{"compound": "ordered CsK₀.₅Li₀.₅Te", "space_group": "Ibam, no. 72", "method": "r²SCAN+rVV10", "volume [Å³/atom]": 40}
{"compound": "ScPdSn₂", "space_group": "I4/mmm, no. 139", "method": "r2SCAN", "volume [Å³/atom]": 21}
{"compound": "PtInGe", "space_group": "R-3m, no. 166", "method": "r2SCAN", "volume [Å³/atom]": 20}
{"compound": "Zr₈C₂N₃", "space_group": "C2/m, no. 12", "method": "r2SCAN", "volume [Å³/atom]": 15}
{"compound": "La₂Ni₄InGe₃", "space_group": "P-4m2, no. 115", "method": "r2SCAN", "volume [Å³/atom]": 18}
{"compound": "La2Rh3AlSi4", "space_group": "P-4m2", "method": "r2SCAN", "volume [Å³/atom]": 18}
{"compound": "GaTa₄Te₆Se₂", "space_group": "Imm2, no. 44", "method": "r²SCAN+rVV10", "volume [Å³/atom]": 26}
{"compound": "Li₂CePrO₂Se₂", "space_group": "P4mm, no. 99", "method": "r2SCAN", "volume [Å³/atom]": 19}
{"compound": "GdPdPtIn", "space_group": "P6₃mc, no. 186", "method": "r2SCAN", "volume [Å³/atom]": 20}
{"compound": "Lu₆Zn₂₃", "space_group": "Fm-3m, no. 225", "method": "r2SCAN", "volume [Å³/atom]": 16}
{"compound": "Zr₄AgZn", "space_group": "P4/mmm, no. 123", "method": "r2SCAN", "volume [Å³/atom]": 21}
{"compound": "MgNi₂P₂", "space_group": "I4/mmm, no. 139", "method": "r2SCAN", "volume [Å³/atom]": 13}
{"compound": "SrAg₂Au", "space_group": "R3m, no. 160", "method": "r2SCAN", "volume [Å³/atom]": 25}
{"compound": "Ba4Pd3In", "space_group": "Pmm2", "method": "r2SCAN", "volume [Å³/atom]": 33}
{"compound": "Na₂Cu(SO₄)₂·2H₂O", "space_group": "P2₁/c, no. 14", "experiment": "volume = 10.13 Å³/atom (diffraction)", "method": "r²SCAN+U", "volume [Å³/atom]": 10}
{"compound": "MgHfIrZn", "space_group": "F-43m", "method": "r2SCAN", "volume [Å³/atom]": 16}
{"compound": "Y₅AgAl₂", "space_group": "I4/mcm, no. 140", "method": "r2SCAN", "volume [Å³/atom]": 27}
{"compound": "ZrCo2Ni4", "space_group": "I4/mmm", "method": "r2SCAN", "volume [Å³/atom]": 12}
{"compound": "C₅H₃N₃", "space_group": "P2₁2₁2₁, no. 19", "experiment": "volume = 11.79 Å³/atom (295 K, diffraction)", "method": "r²SCAN+rVV10", "volume [Å³/atom]": 11}
{"compound": "Ru2Sb3As", "space_group": "Pm", "method": "r2SCAN", "volume [Å³/atom]": 20}
{"compound": "Y₄RhAl₃", "space_group": "Pmm2, no. 25", "method": "r2SCAN", "volume [Å³/atom]": 24}
{"compound": "ScHfCo₂Al₄", "space_group": "Amm2, no. 38", "method": "r2SCAN", "volume [Å³/atom]": 15}
{"compound": "KIn₂CrF₆", "space_group": "Pnnm, no. 58", "method": "r²SCAN+U", "volume [Å³/atom]": 18}
{"compound": "Mg₂NiIr", "space_group": "P4/mmm, no. 123", "method": "r2SCAN", "volume [Å³/atom]": 14}